DFT results

1. cubic potassium tantalate, started as R3c: r2SCAN volume 12.8 Å3/atom [measured: volume 12.69 Å³/atom (298 K, diffraction)]
2. NbW3S2Se6 in No. 156, +3.6% biaxial strain in the (0001) plane, other dimensions held: r2SCAN+rVV10 N(E) within ~0.4 eV of EF 0.216 states/eV per atom
3. Pt3Ni3Si2 in No. 47: PBE N(E) within ~0.2 eV of EF 0.437 states/eV per atom
4. Ag3AsSe3 in No. 161, +1.5% biaxial strain in the (0001) plane: PET-OMat-S+D3(BJ) (machine-learned potential) volume 22.3 Å3/atom [measured: unstrained Ag3AsSe3 (R3c): volume 23.06 Å³/atom (diffraction)]
5. Ga3SbAs2 in P3m1: PBEsol (remark: without LO-TO splitting) highest optical phonon frequency at Γ 257 cm⁻¹
6. Sn2Ge2SSe3 in R-3m, +2.4% biaxial strain in the (0001) plane: PBEsol elastic strain energy 7.117 meV per atom, half-trace of the in-plane stress tensor (compression negative) 2.096 GPa
7. Sr2LaNi3O7 in Pmm2: r2SCAN net spin moment 0.33 μB per atom
8. ordered Mg0.25Zn0.75O in No. 9: SevenNet-0+D3(BJ) (machine-learned potential) formation enthalpy -1.80 eV per atom